{"formula": "Ir3NiCu2", "sg": "P4mm", "xc": "r2SCAN meta-GGA", "lattice constant a [Å]": 2.698, "lattice constant c [Å]": 10.58, "density [g/cm³]": 16.44, "mean distance to the nearest neighbour [Å]": 2.559}
{"formula": "MoTaS₄ (molybdenum tantalum sulfide)", "sg": "P6̄m2, no. 187", "xc": "DFT-LDA", "density of states within about 0.2 eV of the Fermi level [states/eV per atom]": 0.405}
{"formula": "ordered NiGe₀.₅Si₀.₅", "sg": "Pmc2₁, no. 26", "case": "uniaxial strain ∥ [100]: +0.8%", "xc": "r2SCAN meta-GGA", "remark": "doubtful: the k-mesh, or the interpolation on it, may be too coarse", "density of states within about 0.2 eV of the Fermi level [states/eV per atom]": 0.272}
{"formula": "MnN₂Se₂", "sg": "C2/m, no. 12", "case": "120° spin spiral", "xc": "DFT-LDA", "net moment [μB/atom]": 0.0}
{"formula": "Zr₅NbC₅ (zirconium niobium carbide)", "sg": "C2/m, no. 12", "case": "uniaxial strain ∥ [001]: -0.75%", "xc": "r2SCAN meta-GGA", "longest distance from C to its first shell of neighbours [Å]": 2.355, "mean transverse strain [%]": 0.160}
{"formula": "Ta₃TiO₈ (tantalum titanium oxide)", "sg": "I4̄2m, no. 121", "xc": "HSE06 hybrid DFT", "largest spin moment on one atom [μB]": 0.879}
{"formula": "K₂CaH₄ (potassium calcium hydride)", "sg": "I4/mmm, no. 139", "xc": "TPSS", "mean electron mass [m_e]": 0.93}
{"formula": "GaI₂ (gallium diiodide)", "sg": "Cm, no. 8", "xc": "r2SCAN meta-GGA", "mean electron mass [m_e]": 1.03}
{"formula": "CrZr₂NbN₄ (chromium zirconium niobium nitride)", "sg": "C2/m, no. 12", "xc": "DFT (PBEsol)", "density [g/cm³]": 7.476, "mean distance to the nearest neighbour [Å]": 2.146, "lattice constant a [Å]": 10.14, "lattice constant b [Å]": 3.127, "lattice constant c [Å]": 5.462, "β of the conventional cell [°]": 100.3}
{"formula": "IrSi (iridium monosilicide)", "sg": "Pmmn, no. 59", "xc": "MS-B86bl", "volume [Å³/atom]": 13, "measured": "IrSi (Pnma): volume = 13.99 Å³/atom (diffraction)"}
{"formula": "KHgF₃ (potassium mercury fluoride)", "sg": "Pm3̄m, no. 221", "xc": "HSE06 hybrid DFT", "calculated smallest direct gap [eV]": 5.168, "shear modulus (Hill average) [GPa]": 14.33, "Young's modulus (Hill average) [GPa]": 39.63, "elastic constant C11 [GPa]": 94.73, "elastic constant C12 [GPa]": 37.49, "elastic constant C44 [GPa]": 8.66}
{"formula": "TiCr2AlC2", "sg": "P63/mmc", "xc": "HSE06 hybrid DFT", "remark": "doubtful", "volume [Å³/atom]": 12}
{"formula": "Ag₃TaS₃Te", "sg": "R3m, no. 160", "xc": "DFT (PBEsol)", "lowest optical phonon at the zone centre (negative if imaginary) [cm⁻¹]": 45.04, "mean electronic relative permittivity": 5.703, "long-wavelength refractive index (mean over directions)": 2.388, "birefringence (extraordinary less ordinary index)": -0.058}
{"formula": "Ge₃Se₂S", "sg": "Amm2, no. 38", "case": "+1.6% biaxial strain parallel to (001)", "xc": "r²SCAN+rVV10", "lattice constant a [Å]": 3.779, "lattice constant b [Å]": 9.163, "lattice constant c [Å]": 8.150, "density [g/cm³]": 4.800, "mean distance to the nearest neighbour [Å]": 2.509, "shortest distance from Se to its first shell of neighbours [Å]": 2.519}
{"formula": "intermetallic MgSc₂Ni", "sg": "P4/mmm, no. 123", "xc": "MACE-MPA-0 (machine-learned potential)", "remark": "without LO-TO splitting", "top optical phonon [cm-1]": 222}
{"formula": "C₄O₂Se₄", "sg": "P2₁/c, no. 14", "case": "at 3 gigapascals", "xc": "HSE06+D3", "calculated band gap [eV]": 3.3}
{"formula": "Cd₂Mn₂SSe₃", "sg": "P1, no. 1", "xc": "r2SCAN meta-GGA", "mean electron mass [m_e]": 0.20}
{"formula": "BeZn₃Se₄ (beryllium zinc selenide)", "sg": "P4̄3m, no. 215", "case": "uniaxial strain ∥ [001]: +1.5%", "xc": "HSE06+BSE", "refractive index at 589 nm with excitons": 2.850}
{"formula": "Cs2Ca2H2Cl3F", "sg": "Cmcm", "xc": "DD-r²SCANH", "calculated band gap [eV]": 6.5}
{"formula": "Sc₆S₂Se₂Te₅", "sg": "C2/m, no. 12", "case": "at 1.5 gigapascals", "xc": "rev-vdW-DF2", "volume [Å³/atom]": 26}
{"formula": "CrPt", "sg": "Pmma", "case": "on the lattice of VPt", "xc": "PBEsol+DMFT", "largest lasting moment of a d shell in the paramagnet [μB]": 1.765, "largest instantaneous moment of a d shell [μB]": 2.738, "mass enhancement of the quasiparticles": 2.866}
{"formula": "Zr₂Ni₃Si₄ (zirconium nickel silicide)", "sg": "P3̄m1, no. 164", "xc": "MACE-MPA-0 (machine-learned potential)", "shear modulus (Hill average) [GPa]": 39.53, "Young's modulus (Hill average) [GPa]": 107.3, "elastic constant C11 [GPa]": 172.6, "elastic constant C12 [GPa]": 97.83, "elastic constant C13 [GPa]": 94.70, "elastic constant C33 [GPa]": 212.0}
{"formula": "WIrCo2", "sg": "Cmcm", "case": "+0.8% biaxial strain in the (010) plane", "xc": "DFT (PBEsol)", "volume [Å³/atom]": 12}
{"formula": "C₁₂H₁₄Cl₂P₂O₈", "sg": "P1̄, no. 2", "xc": "HSE06+BSE", "binding energy of the lowest direct exciton [eV]": 1.214, "energy of the lowest bright exciton [eV]": 3.358, "refractive index at 589 nm with excitons": 1.900}